Computed values

- ZrSSe in P6_3mc, freestanding sheet, 4-layer stack: PBE+D3(BJ) (remark: doubtful: the gap is so narrow that the bands may be crossed or inverted) theoretical energy band gap 0.1 eV; vs observed: bulk ZrSSe (alloy, P-3m1): band gap 1.32 eV (optical absorption)
- ordered Mg0.25Zn0.75S in P3m1, (11-20)-oriented surface, 7.7-Å-thick slab: HSE06@PBE theoretical energy band gap 4.0 eV; vs observed: Mg0.25Zn0.75S (alloy, P63mc): band gap 3.95 eV (film, 300 K, optical transmission)
- PdNiSi2, (010) film, about 11 Å thick (on the ordered crystal's own axes): DFT (PBE) theoretical energy band gap 0.0 eV
- orthorhombic calcium dichloride in Pnnm: GW (G0W0 from PBE) theoretical energy band gap 8.6 eV; vs observed: band gap 10.5 eV (single crystal, XPS and quantum yield)
- RuPt in P-6m2, (11-20) surface, 6.8 Å film: r2SCAN+rVV10 theoretical energy band gap 0.0 eV
- iron hemiboride in I4/mcm: DFT (PBEsol) theoretical energy band gap 0.0 eV; vs observed: band gap 0 eV (a metal, no gap)
- magnesium tin oxide (MgSn2O3) in P2_1/m, (010)-oriented surface, 6.0-Å-thick slab: PBE0@PBE theoretical energy band gap 2.8 eV
- monoclinic KO3Cl, (010)-oriented surface, 8.4-Å-thick slab: HSE06@PBE theoretical energy band gap 6.7 eV; vs observed: bulk KO3Cl (P21/m): band gap 8.0 eV (reflection and photoemission yield spectra)
- BaPbF2ClI in Pm: PBE+D3(BJ) theoretical energy band gap 3.4 eV
- lead difluoride in P4_12_12, (001)-oriented surface, 12.1-Å-thick slab: HSE06@PBE theoretical energy band gap 5.5 eV; vs observed: bulk PbF2 (cubic, Fm-3m): band gap 5.0 eV
- gold arsenide (Au5As) in R32: DFT (PBE) theoretical energy band gap 0.0 eV
- CaGaN in P4/nmm, (100) surface, 7.1 Å film: DFT (PBEsol) theoretical energy band gap 0.0 eV
- Sn2TeS2Se in Cm: PW91 theoretical energy band gap 0.0 eV
- rock-salt LiCl in Fm-3m, (110) surface, 10.7 Å film: HSE06@PBE theoretical energy band gap 6.4 eV; vs observed: bulk LiCl (NaCl structure, Fm-3m): band gap 9.4 eV
- W2MoS5Se in Cm, sheet, 1 layer: HSE06@PBE theoretical energy band gap 2.3 eV
- InGa2AlO6 in R3: GW (G0W0 from PBE) theoretical energy band gap 4.8 eV